In2MnZr2Se6 (C2/m, No. 12) by HSE => largest spin moment on one atom 4.481 μB
Ni3V2O8 (Cmce, No. 64) by TM => largest spin moment on one atom 1.601 μB [measured: ordered moment = 2.28 μB (single crystal, for Ni, 0.1 K, single-crystal neutron diffraction)]
Rb2P2MnS6 (P21/c), (010) surface, 18.3 Å film by r²SCAN => largest spin moment on one atom 4.507 μB
TiS (P6_3/mmc, No. 194), point defect Fe_Ti, 1-in-18 replacement by HSE => largest spin moment on one atom 3.104 μB
Sr6PdNi (P-31c, No. 163), neutral point defect V_Sr, simulation box of 32 atoms by optB88-vdW => largest spin moment on one atom 0.000 μB
spinel Co3O4 by GGA-PBEsol => largest spin moment on one atom 2.088 μB [measured: ordered moment = 3.26 μB (spinel, for Co, 4.2 K, Co2+ on tetrahedral A sites)]
ScAlO3 perovskite (Pnma), Ta substituting for Al, 1 in 8 by v2-sregTM (remark: doubtful: differences from other cells or methods may come from unequal k-meshes, smearings or other settings) => largest spin moment on one atom 0.947 μB
Tl2CuAsO4 (P2_1, No. 4), neutral point defect V_Tl (4-fold site), simulation box of 32 atoms by GGA-PBEsol => largest spin moment on one atom 0.177 μB
Na3MoCl6 (P-31c, No. 163) by r²SCAN+rVV10 => largest spin moment on one atom 2.282 μB
θ-Al2O3 (C2/m, No. 12), point defect Re_Al (4-fold site), doped with 12.5% rhenium by r²SCAN (remark: doubtful: two programs disagree under PBEsol) => largest spin moment on one atom 1.107 μB
MnAs2F12 (P-1, No. 2) by HSE => largest spin moment on one atom 4.481 μB
Sr3RuO5 (Immm, No. 71) by HSE => largest spin moment on one atom 0.272 μB
NiTiO3 (R3c, No. 161) by r²SCAN (remark: not the ground state) => largest spin moment on one atom 1.652 μB [measured: NiTiO3 (R-3): ordered moment = 2.3 μB (for Ni, neutron diffraction)]
KScIn2Br6 (R3, No. 146), neutral point defect V_In (site 1 of 2), simulation box of 30 atoms by r²SCAN => largest spin moment on one atom 0.157 μB
TiMnO4 (P2/c), (001) surface, 7.3 Å film by r²SCAN+rVV10 (remark: not the ground state) => largest spin moment on one atom 2.581 μB
KMnF3, (100) slab, ≈9 Å thick, F → Cl substitution at the outermost F sites by r²SCAN => largest spin moment on one atom 4.414 μB